According to DFT (LDA), NbKSiO5 (space group P41, tetragonal) has an atomic volume of 14.6 Å^3/atom.
At the r2SCAN+rVV10 level, Bi2Pb5Hg (space group I4/mmm, tetragonal) shows an atomic volume of 30.1 Å^3/atom.
At the r2SCAN+rVV10 level, AsSeI (space group Pna21) shows an atomic volume of 30.0 Å^3/atom. Experimentally, AsSeI (P21/c) has a volume of 30.09 Å³/atom (diffraction).
According to DFT-r2SCAN, NaCa2Cu3Sb3 (space group Pmmn) has an atomic volume of 22.6 Å^3/atom.